Relaxed structures from a DFT study of Na on In's site in ZnInGaO4 (R3m)

They can include metastable forms and reference structures, such as a clean host or a free molecule. Learned potentials proposed many of the starting structures, and made any amorphous part.

A periodic cell (Ga9In8NaO36Zn9, net moment 2 μB), relaxed in DD-RSH-CAM with forces of up to 0.13 eV/Å left:
63
Lattice="-4.966 -8.6013 0 4.966 -8.6013 0 -1.6553 -4.7785 8.5883" pbc="T T T"
Zn 1.658 -8.589 0.001
Zn 3.303 -5.74 0.001
Zn 1.652 -14.343 0.199
Zn 3.32 -11.455 0.188
O 1.638 -12.405 0.542
O -0.015 -15.312 0.599
O -1.67 -12.424 0.556
O -3.312 -9.553 0.581
O -0.003 -9.543 0.565
O 3.322 -9.533 0.597
O -1.632 -6.701 0.571
O 1.639 -6.68 0.557
O 0.02 -3.832 0.569
O 1.681 -14.32 2.442
O -1.672 -14.337 2.472
Ga -1.649 -12.432 2.506
Ga 1.635 -12.406 2.513
O -3.307 -11.479 2.523
O -0.006 -11.464 2.473
O 3.313 -11.491 2.452
Ga 0.016 -9.556 2.515
O -1.639 -8.596 2.529
O 1.652 -8.583 2.475
Ga -1.636 -6.693 2.53
Ga 1.648 -6.684 2.52
O -0.004 -5.727 2.52
Ga 0.014 -3.831 2.526
O 0.004 -17.204 2.569
Ga -0.011 -15.289 2.566
Ga -3.306 -9.555 2.562
Ga 3.303 -9.547 2.566
O 0.03 -15.126 4.441
O 1.629 -12.407 4.433
O 3.183 -9.661 4.442
O -3.329 -15.276 4.457
O -1.615 -12.454 4.452
O -4.974 -12.403 4.473
O -3.221 -9.606 4.484
O 0.052 -9.58 4.462
O -1.677 -6.684 4.473
Na -0.09 -17.16 5.29
In -3.24 -11.491 5.428
In -1.595 -8.649 5.432
In -1.641 -14.365 5.549
In 1.634 -14.272 5.468
In 3.252 -11.477 5.455
In 1.694 -8.595 5.546
In 0.009 -5.73 5.536
In -0.003 -11.47 5.554
O -1.764 -16.179 6.608
O 0.016 -13.364 6.605
O -3.327 -13.333 6.571
O -1.653 -10.515 6.573
O 1.652 -10.535 6.601
O -0.041 -7.643 6.562
O -1.667 -4.764 6.56
O -4.962 -10.751 6.743
O -3.09 -7.522 6.74
Zn -1.688 -16.224 8.535
Zn -3.31 -13.382 8.566
Zn -1.652 -10.513 8.554
Zn 0.001 -7.639 8.559
Zn -1.655 -4.779 8.574
